{"formula": "Ba7RuBi2", "sg": "Cmc21", "xc": "r2SCAN+rVV10", "atomic volume [Å^3/atom]": 44.2}
{"formula": "Ca-Au-Al compound CaAu₃Al₇", "sg": "R-3c", "case": "(01-12)-oriented surface", "xc": "r2SCAN", "surface formation energy [J m⁻²]": 1.17}
{"formula": "Ti-Hg-Zn compound Ti₄Hg₄Zn₃", "sg": "I4/mmm", "xc": "r2SCAN", "atomic volume [Å^3/atom]": 18.4}
{"formula": "yttrium nickel silicide YNi₂Si₂", "sg": "I4/mmm", "case": "(105)-oriented surface, spin polarisation off", "xc": "r2SCAN", "surface formation energy [J m⁻²]": 1.77}
{"formula": "zirconium niobium carbide Zr₃Nb₈C₇", "sg": "P-3m1", "case": "(10-16)-oriented surface", "xc": "r2SCAN", "work function Φ [eV]": 4.07}
{"formula": "Li14Cu12Te13", "sg": "R3", "xc": "r2SCAN+rVV10", "atomic volume [Å^3/atom]": 18.7}
{"formula": "barium cobalt oxide Ba₃CoO₅", "sg": "I4/mcm", "xc": "r2SCAN+U", "net spin moment [μ_B/atom]": 0.00}
{"formula": "Ti4Sn15IrO39F", "sg": "P1", "xc": "r2SCANh", "formation energy per atom [eV atom⁻¹]": -2.10}
{"formula": "Sr-Pb-Bi compound SrPb₂Bi", "sg": "Cmcm", "case": "neutral Bi vacancy (VBi), Bi-rich regime", "xc": "r2SCAN+rVV10", "defect formation enthalpy ΔH_f [eV]": 0.67}
{"formula": "lead zinc oxide PbZnO₂", "sg": "P6₃mc", "xc": "r2SCAN", "net spin moment [μ_B/atom]": 0.00}
{"formula": "La2SmO3I3", "sg": "Cmme", "xc": "r2SCAN", "bulk modulus [GPa]": 24}
{"formula": "SiS2", "sg": "I-42d", "xc": "r2SCAN", "atomic volume [Å^3/atom]": 44.5, "experiment": "SiS2 (Ibam): volume 24.65 Å³/atom (diffraction)"}